Simulation summary

formula & space group & case & functional & result & experiment \\
\hline
Cs3AgF6 & I4/mmm, No. 139 & - & HSE06 & calculated bandgap energy 2.05 eV & - \\
lanthanum metaborate & C2, No. 5 & - & r2SCAN & ΔEf -2.93 eV per atom & - \\
NH4Cl3 & R3m, No. 160 & - & r2SCAN+D4 & density 1.90 g/cm³ & - \\
CrMoO4 & I4_1md, No. 109 & - & r2SCAN+U & highest magnetic moment on any atom 2.41 μ_B; saturation magnetic polarisation Js 0.73 T; energy change from FM to the most stable non-FM ordering 18 meV per magnetic atom & - \\
CaCu4P2 & P4_2/mnm, No. 136 & - & r2SCAN & volume per atom 14.2 Å³/atom & - \\
SrTa2O3(BO3)2 & R32, No. 155 & - & HSE06 & calculated bandgap energy 5.50 eV & - \\
U3Si2C & P4/mbm, No. 127 & - & r2SCAN & density 10.91 g/cm³; decomposition energy ΔEd (compound minus competing phases) 6 meV/atom; cohesive energy 5.91 eV per atom; N(EF) 0.88 per eV per atom & - \\
Sr14(O2)15 & P-1 & - & G0W0 with the Bethe-Salpeter equation (from r2SCAN) & calculated G0W0+BSE optical gap 0.65 eV; S1 exciton binding energy on the G₀W₀ band structure 1.61 eV & - \\
tetragonal bismuth oxybromide & P4/nmm, No. 129 & - & DD-r2SCANH with spin-orbit coupling & offset of the lowest direct gap above the band gap computed with DD-r²SCANH 0.19 eV & - \\
GdPtSb & F-43m & - & r2SCAN & density 10.81 g/cm³; decomposition energy ΔEd (compound minus competing phases) -155 meV/atom; cohesive energy 5.38 eV per atom & - \\
P2O2F4 & P-1, No. 2 & - & r2SCAN+D4 & volume per atom 15.2 Å³/atom & - \\
NiCr2S4 & C2/m, No. 12 & - & HSE06 & calculated bandgap energy 1.06 eV & - \\
Fe3B2 & Pnma & - & PBE & volume per atom 8.8 Å³/atom & - \\
LaZn2 & Fd-3m, No. 227 & - & PBE & volume per atom 21.4 Å³/atom & LaZn2 (Imma): volume = 23.00 Å³/atom (diffraction) \\
Mn6Fe3Se10 & P2 & - & r2SCAN & ΔEf -0.68 eV per atom & - \\
Zr3Te2S2Cl4 & P2/m & - & HSEsol & volume per atom 29.0 Å³/atom & - \\
Ca3Fe2O5Br2 & Fmm2, No. 42 & - & r2SCAN & volume per atom 16.0 Å³/atom & - \\
TaCoP & Pnma & double counting: fixed, kelvin: 600 & PBEsol+DMFT at 600 K with a fixed double counting & magnetic-ion contribution to the states at the poorer edge of the DMFT gap (0 if there is no gap or a wide band sets it) 0.0 % & - \\
CoNi5 & P-62m, No. 189 & - & r2SCAN & ΔEf 0.03 eV per atom & - \\
LiLaIrIn4 & P4/mmm, No. 123 & - & r2SCAN & shear modulus G 39 GPa; Young modulus 99 GPa & - \\
Li5NS & I4_1md, No. 109 & - & r2SCAN+rVV10 & ΔEf -0.83 eV per atom & - \\
molybdenum trifluoride & Pm-3m, No. 221 & - & r2SCAN linear response, mean field & Néel temperature in the mean-field approximation (linear response) 557 K & - \\
Fe3Co3Pt2 & P-6m2 & - & r2SCAN & ΔEf -0.12 eV per atom & - \\
PdGeS & Pca2_1, No. 29 & - & HSE06 & calculated direct band gap 0.98 eV & - \\
Fe11Co3Pt2 & Pm-3m, No. 221 & - & r2SCAN & density 9.95 g/cm³; decomposition energy ΔEd (compound minus competing phases) 38 meV/atom; cohesive energy 4.96 eV per atom; N(EF) 0.27 per eV per atom & - \\
LaNiAs & P-6m2, No. 187 & - & r2SCAN & magnetic moment per atom 0.00 Bohr magnetons per atom & - \\
Ag2BeF4 & P-42m, No. 111 & - & HSE06 & calculated direct band gap 4.01 eV & - \\
CuCoF6 & Imma, No. 74 & - & r2SCAN+U & highest magnetic moment on any atom 3.12 μ_B; saturation magnetic polarisation Js 0.00 T; energy change from FM to the most stable non-FM ordering -108 meV per magnetic atom & - \\
FeVO3(OH) & Pmn2_1, No. 31 & - & r2SCAN+U & magnetic moment per atom 0.00 Bohr magnetons per atom & - \\
Mg2Ni3O8 & P2/m, No. 10 & - & r2SCAN+U & volume per atom 10.2 Å³/atom & - \\
V3Fe4Cu & Cmmm, No. 65 & - & r2SCAN & volume per atom 12.1 Å³/atom & - \\
BaLaCrO4 & I4mm, No. 107 & - & r2SCAN+U & calculated bandgap energy 2.58 eV & - \\